First-principles data

Calculations on SrZrO3 (Pnma) with hybrid DFT (HSE06) yield a calculated E$_g$ (direct) of 5.36 eV, a volumetric mass density of 5.46 g/cc and a formation energy with respect to competing phases of -35 meV atom⁻¹. Experiment gives SrZrO3 (Pnma) a density of 5.48 g/cm³.

Calculations on monoclinic In$_3$AlN$_4$ (indium aluminum nitride) (Cm) with hybrid DFT (HSE06) yield a calculated E$_g$ (direct) of 1.44 eV.

With hybrid DFT (HSE06), we obtain for monoclinic CsV$_3$O$_8$ (cesium vanadium oxide) (P2$_1$/m) a calculated E$_g$ (direct) of 3.61 eV.

With DFT (r2SCAN), we obtain for monoclinic Rb$_2$Zn$_2$O$_3$ (rubidium zinc oxide) (C2/m) a calculated E$_g$ (direct) of 1.96 eV.

Calculations on half-Heusler LiAlSi with hybrid DFT (HSE06) yield a calculated E$_g$ (direct) of 2.29 eV.

With r2SCANh, we obtain for orthorhombic BiTaO$_4$ (bismuth tantalum oxide) (Pnna) a calculated E$_g$ (direct) of 4.40 eV, a bandgap calculated with spin–orbit coupling (SOC) of 4.10 eV, a volumetric mass density of 9.12 g/cc and a formation energy with respect to competing phases of -37 meV atom⁻¹. In the lab, BiTaO4 (phase not stated) shows a band gap of 2.7 eV and a density of 9.149 g/cm³ (from XRD lattice parameters). In the lab, BiTaO4 (P-1) shows a band gap of 3.06 eV (powder, UV-vis diffuse reflectance).

Calculations on orthorhombic Cd$_3$ZnO$_4$ (cadmium zinc oxide) (Cmmm) with DFT (r2SCAN) yield a calculated E$_g$ (direct) of 0.07 eV. Experiment gives Cd3ZnO4 (alloy, Fm-3m) an optical gap of 2.8 eV.

Calculations on monoclinic Ga$_2$Si$_2$O$_7$ (C2/c) with hybrid DFT (HSE06) yield a calculated E$_g$ (direct) of 5.98 eV and a bandgap calculated with spin–orbit coupling (SOC) of 5.98 eV.

With r2SCAN+U, we obtain for monoclinic Ca$_2$NiTeO$_6$ (P2$_1$/c) a calculated E$_g$ (direct) of 3.28 eV and a bandgap calculated with spin–orbit coupling (SOC) of 3.28 eV.

Calculations on Ag2HgSiSeS3 (Cm) with hybrid DFT (HSE06) yield a calculated E$_g$ (direct) of 1.58 eV.

Calculations on triclinic BiTiNbO$_6$ (bismuth titanium niobium oxide) (P1) with hybrid DFT (HSE06) yield a calculated E$_g$ (direct) of 3.84 eV, a bandgap calculated with spin–orbit coupling (SOC) of 3.48 eV, a volumetric mass density of 6.14 g/cc and a formation energy with respect to competing phases of 7 meV atom⁻¹.

Calculations on monoclinic AgZnGaTe$_3$ (silver zinc gallium telluride) (Cm) with r2SCAN+rVV10 yield a calculated E$_g$ (direct) of 0.48 eV.

Calculations on orthorhombic HfZr$_2$N$_4$ (hafnium zirconium nitride) (Pnma) with hybrid DFT (HSE06) yield a calculated E$_g$ (direct) of 1.18 eV.

With DFT (r2SCAN), we obtain for tetragonal MgAl$_2$Te$_4$ (magnesium aluminum telluride) (I$\bar{4}$) a calculated E$_g$ (direct) of 2.69 eV.

Calculations on BiAsTeSe2 (R3m) with hybrid DFT (HSE06) yield a calculated E$_g$ (direct) of 0.69 eV.

With hybrid DFT (HSE06), we obtain for wurtzite-derived BeSiN$_2$ a calculated E$_g$ (direct) of 6.66 eV, a volumetric mass density of 3.26 g/cc and a formation energy with respect to competing phases of -140 meV atom⁻¹. Experiment gives it a density of 3.24 g/cm³ (298 K, X-ray).

Calculations on Cu2MgSiSeS3 (Cm) with hybrid DFT (HSE06) yield a calculated E$_g$ (direct) of 2.68 eV, a bandgap calculated with spin–orbit coupling (SOC) of 2.67 eV, a volumetric mass density of 3.74 g/cc and a formation energy with respect to competing phases of 7 meV atom⁻¹.

Calculations on triclinic Ca$_2$ZrTiSi$_2$O$_{10}$ (P$\bar{1}$) with PBE0 yield a calculated E$_g$ (direct) of 5.89 eV, a volumetric mass density of 3.73 g/cc and a formation energy with respect to competing phases of 10 meV atom⁻¹.

Calculations on orthorhombic LiB$_6$C (Amm2) with DFT (r2SCAN) yield a calculated E$_g$ (direct) of 1.55 eV.

Calculations on tetragonal AgZn$_2$BO$_4$ (I$\bar{4}$2m) with hybrid DFT (HSE06) yield a calculated E$_g$ (direct) of 3.06 eV, a bandgap calculated with spin–orbit coupling (SOC) of 2.05 eV, a volumetric mass density of 6.22 g/cc and a formation energy with respect to competing phases of 59 meV atom⁻¹.

With hybrid DFT (HSE06), we obtain for rhombohedral Lu$_3$AlO$_6$ (lutetium aluminum oxide) (R$\bar{3}$) a calculated E$_g$ (direct) of 6.31 eV.

With r2SCAN+rVV10, we obtain for beta-TeO$_3$ a calculated E$_g$ (direct) of 2.06 eV.

With PBE0, we obtain for orthorhombic perovskite ScAlO$_3$ a calculated E$_g$ (direct) of 7.54 eV, a volumetric mass density of 4.31 g/cc and a formation energy with respect to competing phases of 25 meV atom⁻¹. When ScAlO3 (Pnma) is measured, the density is 4.28 g/cm³ (perovskite).

Calculations on orthorhombic CaCuAs (calcium copper arsenide) (Pnma) with hybrid DFT (HSE06) yield a calculated E$_g$ (direct) of 0.59 eV.